orthorhombic perovskite KCaCl3
functional: r2SCAN meta-GGA
density ρ: 2.16 g/cc
energy above the convex hull of competing phases: -14 meV atom⁻¹
atomization energy per atom: 3.94 eV atom⁻¹
measured: density = 2.155 g/cm³ (chlorocalcite, calculated from unit cell, X-ray)

Ra2BaCl6 (space group P-3m1)
functional: r²SCAN+rVV10
volume: 34.0 A^3/atom

Sc2Ni3Sn2 (space group P-4m2)
functional: DFT (PBE)
volume: 17.2 A^3/atom

CaMnF5 (space group C2/c)
functional: DFT (PBE)
E_f: -3.08 eV atom⁻¹

IrO2F2 (space group Fdd2)
functional: r2SCAN meta-GGA
remark: the magnetic order is undecided
magnetic moment per atom: 0.00 μ_B/atom

CsTaN2Br6 (space group R3m)
functional: r²SCAN+rVV10
volume: 30.6 A^3/atom

RbLuInF7 (space group P63)
functional: r2SCAN meta-GGA
magnetic moment per atom: 0.00 μ_B/atom

Hf2Ir2Zn (space group P4/mbm)
functional: DFT (PBE)
magnetic moment per atom: 0.00 μ_B/atom

Na2ZnCoO4 (space group Pc)
functional: r2SCAN meta-GGA
density ρ: 3.63 g/cc
atomization energy per atom: 3.95 eV atom⁻¹

Pd6BeIn2 (space group P-62m)
functional: r2SCAN meta-GGA
E_f: -0.49 eV atom⁻¹

Ba4P2O (space group Cmce), gap: G0W0, wavelength: 480, thickness: 500
functional: r2SCAN meta-GGA
calculated Kane energy EP of the lowest direct interband transition: 0.84 eV

TlCu2Te2 (space group I4/mmm)
functional: r2SCAN meta-GGA
volume: 25.0 A^3/atom

TaMn2Pt3Sb3 (space group Imm2)
functional: r2SCAN meta-GGA
E_f: -0.56 eV atom⁻¹

MgS2O6 (space group P21/c)
functional: r2SCAN meta-GGA
density ρ: 2.62 g/cc
energy above the convex hull of competing phases: 32 meV atom⁻¹
atomization energy per atom: 4.51 eV atom⁻¹

RaAl2Se4 (space group C222)
functional: HSEsol
magnetic moment per atom: 0.00 μ_B/atom

O3-NaCrO2 (space group R-3m)
functional: DFT (PBE)
calculated band gap: 1.90 eV

Y3Ni7Be2 (space group R-3m)
functional: DFT (PBEsol)
density ρ: 7.21 g/cc
density of states at the Fermi energy: 0.44 per eV per atom

La3RuC4 (space group Immm)
functional: DFT (PBE)
magnetic moment per atom: 0.00 μ_B/atom

CsSrAs (space group P4/nmm)
functional: r2SCAN meta-GGA
E_f: -1.01 eV atom⁻¹

Mg2PtSi (space group F-43m)
functional: r2SCAN meta-GGA
E_f: -0.37 eV atom⁻¹

CrAsO4 (space group I41md)
functional: r²SCAN+U
E(lowest collinear) − E(noncollinear): 0.0 meV per magnetic atom
stabilisation energy of non-collinear magnetic order at fixed crystal structure: 0.0 meV per magnetic atom
noncoplanar energy gain ΔE vs. the lowest collinear or coplanar spin arrangement: 0.0 meV per magnetic atom
energy gain of the lowest magnetic state found (collinear or noncollinear) over the trial's own order: 1.0 meV per magnetic atom
m_net per magnetic atom (spins free to rotate): 0.00 μ_B
net magnetization μ₀M with unconstrained spin directions: 0.00 T

Li2MnSe2 (space group Ibam)
functional: r²SCAN+rVV10
volume: 21.4 A^3/atom

rhombohedral double perovskite Ba2BiTaO6
functional: HSEsol
calculated Eg^dir: 3.50 eV
calculated band-gap energy (incl. SOC): 2.90 eV
density ρ: 8.25 g/cc
energy above the convex hull of competing phases: 14 meV atom⁻¹
measured: Ba2BiTaO6 (R-3): band gap = 3.2 eV (film, 40 nm, optical absorption)

LaCu2As2 (space group I4/mmm)
functional: r2SCAN meta-GGA
density ρ: 7.39 g/cc
energy above the convex hull of competing phases: 48 meV atom⁻¹
atomization energy per atom: 4.25 eV atom⁻¹
density of states at the Fermi energy: 0.29 per eV per atom